Benchmark for C24H18N6 (P-1)

Volume
- calculated, r2SCAN+rVV10: 9.55 Å³/atom
- calculated, HSE06+D3: 9.954 Å³/atom
- calculated, rVV10: 9.73 Å³/atom
- calculated, PET-OMat-S+D3(BJ) (machine-learned potential): 10.14 Å³/atom
- calculated, PET-OMAD-S+D3(BJ) (machine-learned potential): 9.701 Å³/atom
- calculated, r2SCAN+D3(BJ): 9.667 Å³/atom
- calculated, vdW-DF3-opt1: 9.36 Å³/atom
- experiment: 10.20 Å³/atom (298 K, diffraction)